Simulation summary

- E-phase NiTiSi, -1.5% biaxial strain in the (010) plane, other dimensions held: DFT-PBEsol computed band gap 0.00 eV
- rock-salt GaAs in Fm-3m: MACE-MPA-0 (machine-learned potential) B_0 74 GPa; vs expt.: GaAs (F-43m): bulk modulus = 74.8 GPa (single crystal, 300 K, from single-crystal elastic constants)
- orthorhombic YHf2Zr intermetallic in Pmm2, orthorhombic, +2.4% uniaxial strain along [001]: DFT-PBEsol largest Hf–ligand distance in the first coordination shell 3.479 Å, mean strain normal to the load axis -0.548 %
- Heusler SnFe2Ti, -0.5% biaxial strain in the (001) plane: DFT-PBEsol (remark: without LO-TO splitting) highest Γ-point phonon frequency 277 cm^-1
- orthorhombic Nb2AsP in Imm2, orthorhombic, +2% biaxial strain in the (001) plane, other dimensions held: RPBE computed band gap 0.00 eV
- LiAlSe2 in Pna21: rSCAN computed band gap 3.77 eV; vs expt.: band gap = 3.6 eV (powder, optical band gap)
- trigonal NbSiC2 in P3m1, trigonal: PBEsol+SOC computed band gap 0.00 eV
- cubic MnPt3 intermetallic in Pm-3m, cubic, on the lattice of MnCo3: DFT-PBEsol (remark: doubtful) Fermi-surface average of v_F 4.233 10⁵ m/s
- Au2Bi2PNCl2 in R3m, at 1.5 GPa: rVV10 cell volume per atom 24.0 Å^3/atom
- tetragonal yttrium gallium aluminum nitride (YGa2AlN4) in P-42m, tetragonal: PET-OMat-S (machine-learned potential) (remark: without LO-TO splitting) highest Γ-point phonon frequency 678 cm^-1
- hexagonal molybdenum vanadium selenide (MoVSe4) in P-6m2, hexagonal: rev-vdW-DF2 E_f -0.70 eV/atom
- monoclinic cobalt platinum nickel silicide (CoPtNi2Si4) in Pm, monoclinic, +2% biaxial strain in the (001) plane: DFT-r2SCAN N(E) within ~0.2 eV of E_F 0.275 states/eV per atom, strain energy 10.15 meV/atom, average of the two in-plane principal stresses (tension taken as positive) 6.280 GPa